Formula; Space group; Case; Functional; Remark; Result; measured
F; P21/c; -; HSE06+D3(BJ); -; computed direct gap Eg,dir 6.035 eV; -
zinc-blende cadmium selenide; -; +1.6% biaxial strain in the (110) plane; bond-order (force field); -; volume 28.1 Å³ per atom; unstrained CdSe (P63mc): volume 28.05 Å³/atom (diffraction)
Sc6AlGaO; P4/nmm; -; optB88-vdW; -; mean density of states in a window of roughly ±0.4 eV centred on EF 1.011 states/eV per atom; -
Ni₂FeRhO₆; R3; R3 order with 100% unlike pairs; r2SCAN; -; volume 9.7 Å³ per atom; -
C₁₀H₁₆N₂S₂; P1̄; at 1 GPa; r2SCAN+D3(BJ); -; computed direct gap Eg,dir 2.834 eV; -
α-cristobalite GeO2; P41212; +2% uniaxial strain along [100], other dimensions held; r2SCAN; -; "E_strain 0.427 meV atom⁻¹; uniaxial stress σ (positive in tension) 0.990 GPa"; -
C6H3I3; P212121; at 6 GPa; mTASK; -; computed band gap Eg 3.45 eV; -
SnRu₈; I4/mmm; -; PET-OMat-S (machine-learned potential); -; volume 14.6 Å³ per atom; -
Cu₂SrSiS₄; P4̄2c; -; evGW0@r2SCAN; -; computed band gap Eg 1.76 eV; Cu2SrSiS4 (trigonal): band gap 3.04 eV
Ca₂C; Fm3̄m; -; LDA; -; computed band gap Eg 0.22 eV; -
ordered Ba₁.₅Ca₀.₅Ti₂O₅; I4/mmm; on the lattice of Ba3EuTi4O10; r2SCAN; doubtful: the cells may be in different spin or electronic states, so their differences needn't come from the stated change; "elastic stiffness constant C33 158.6 GPa; elastic stiffness constant C44 66.00 GPa"; -
In3ScO6; R-3; -; WC; -; computed band gap Eg 1.87 eV; -
Hg₅CdSSe₅; P3m1; -; SOGGA11; doubtful: the gap is so narrow that the bands may be inverted; directionally averaged hole effective mass (harmonic mean) 0.113 m_0; -
Al₄AgCoRu₃; Fmm2; +3.6% biaxial strain in the (001) plane; r2SCAN; -; volume 14.3 Å³ per atom; -
TaZnAgO₄; I4̄; -; PBEsol; -; enthalpy of formation -1.73 eV atom⁻¹; -
FeRuZrSi; F4̄3m; -; WC; doubtful: the gap is so narrow that the bands may be inverted; me* 0.61 m_0; -